ZnSnF6 (R-3)
functional: r2SCAN meta-GGA
volume per atom: 13.3 Å3/atom
measured: volume 13.55 Å³/atom (diffraction)

orthorhombic In₂SnO₅ (No. 63), Mg replacing In (Mg_In)
functional: r²SCAN with HSE06 band edges
number of unpaired electrons (q = +2): 1
number of unpaired electrons (q = +1): 0.00
number of unpaired electrons (q = 0): 1
number of unpaired electrons (q = -1): 0.00